First-principles data

Sn$_{2}$HgO$_{2}$Cl$_{2}$ [C2/m, #12] by HSE06 => calculated band gap 2.93 eV
NaDyS2 [R-3m] by TM => density of states within about 0.2 eV of the Fermi level 1.580 states/eV per atom, mean Fermi velocity 0.532 10⁵ m/s, spin polarisation near the Fermi level -99.40 %, largest spin moment on one atom 4.706 μB
Ca2P2O7 [C2/m] by r2SCAN => calculated band gap 5.99 eV; vs measured: Ca2P2O7 (phase not stated): optical gap 8.3 eV
Ag2Bi2O2SSe [P4mm] by rVV10 => calculated smallest direct gap 0.620 eV
TiTa$_{2}$Ru [I4/mmm, #139] by PET-MAD-S 1.6 (machine-learned potential) => volume 16.5 Å³/atom
Pb$_{3}$HfTi$_{2}$O$_{9}$ [P4mm, #99] by mBEEF (remark: doubtful: it relaxed to a cell whose proportions differ from the given one's by over 8%) => volume 14.3 Å³/atom
double perovskite Ba$_{2}$ScTaO$_{6}$ by PBEsol => volume 13.7 Å³/atom
TiW$_{2}$Co [Imm2, #44] by PBEsol+DMFT => largest lasting moment of a d shell in the paramagnet 0.648 μB, largest instantaneous moment of a d shell 1.593 μB, mass enhancement of the quasiparticles 1.586
MgCdS2 [R-3m] by PBEsol => volume 23.9 Å³/atom
Lu3Sb2S [P-3m1] by MACE-MPA-0 (machine-learned potential) => volume 25.1 Å³/atom
Ta$_{2}$W$_{2}$Ti [I4mm, #107] by HSE06 => volume 16.8 Å³/atom
BaSrO4 [Cmmm], +1% biaxial strain in the (100) plane by LDA => calculated band gap 2.26 eV
NbNi$_{3}$Al$_{4}$ [Pm, #6] by r2SCAN => calculated band gap 0.00 eV
HfZr$_{3}$Nb$_{2}$N$_{6}$ [P$\bar{6}$m2, #187] by PET-MAD-S 1.6 (machine-learned potential) => elastic constant C44 154.7 GPa, Poisson's ratio (Hill average) 0.209, longitudinal speed of sound in a polycrystal 7.381 km/s, transverse speed of sound in a polycrystal 4.474 km/s, elastic Debye temperature 653.1 K
TiIrBi [F$\bar{4}$3m, #216] by WC => lowest optical phonon at the zone centre (negative if imaginary) 164.1 cm⁻¹
MgSc2In [P4/mmm] by PBEsol => lowest optical phonon at the zone centre (negative if imaginary) 136.9 cm⁻¹
ScInAl$_{2}$N$_{4}$ [P2/m, #10] by PBEsol => energy of formation -1.08 eV/atom
Ca2PtO4 [Cmmm] by rMS-RPBEl => calculated band gap 1.57 eV
SrCaSb [I4/mmm], at 2 GPa by r2SCAN => lattice constant a 4.802 Å, lattice constant c 17.09 Å, density 4.204 g/cm³, mean distance to the nearest neighbour 3.298 Å, shortest distance from Ca to its first shell of neighbours 3.285 Å, longest distance from Ca to its first shell of neighbours 3.827 Å
RbGeP [R3m, #160] by r²SCANh+SOC => calculated smallest direct gap 1.521 eV
HfAuAl [P6$_{3}$/mmc, #194] by r2SCAN => volume 17.9 Å³/atom
NbWSSe$_{3}$ [P3m1, #156], +0.8% biaxial strain in the (0001) plane by rVV10 => lowest optical phonon at the zone centre (negative if imaginary) 20.55 cm⁻¹
BC8 Si, -1% biaxial strain in the (001) plane by GAM => volume 17.6 Å³/atom; vs measured: unstrained Si (Ia-3): volume 18.26 Å³/atom (diffraction)
Cs$_{2}$TeN$_{2}$ [R$\bar{3}$m, #166] by LDA => energy of formation -0.73 eV/atom